r²SCAN+rVV10 predicts that AgSbTe₃ [C2, #5] has a magnetic moment per atom of 0.00 μB per atom. r²SCAN+U predicts that barium cobalt platinum oxide (BaCoPtO₄) [P1̄, #2] has a V/N of 14.0 Å³ per atom. GGA-PBEsol gives the (010) surface of ZrTaCo2 [Cmcm] an E_vac − EF of 3.57 eV. r²SCAN gives TiAu6 [P63/m] a V/N of 17.2 Å³ per atom. r²SCAN gives iridium monosilicide (IrSi) [P2₁3, #198] an E_f of -0.60 eV/atom. Measurements on IrSi (Pnma) find a formation enthalpy of -128.8 kJ/mol, or -0.6675 eV/atom (powder, high-temperature direct synthesis calorimetry). r²SCAN predicts that the (10-10) surface of MnFe5 [P63mc] has an E_vac − EF of 4.03 eV. HSE gives Mn2Si3O8 [P-4] a computed band-gap energy of 2.76 eV. r²SCAN gives the (102) surface of Y2CrNiSi4 [Pmmn] a surface energy per unit area of 1.59 J m-2. r²SCAN predicts that the (0001) surface of CoNi6Ga [R-3m] has a surface energy per unit area of 1.78 J m-2. HSE gives Sb₅B₂₄O₂N₂₂Br₆F [P1, #1] a computed band-gap energy of 0.84 eV. r²SCAN+U predicts that copper gold chromium oxide (CuAuCrO₅) [P1̄, #2] (remark: the magnetic order is undecided) has a magnetic moment per atom of 0.00 μB per atom. r²SCAN+rVV10 predicts that Mo2CoAs3 [Pnma] has a computed band-gap energy of 0.00 eV.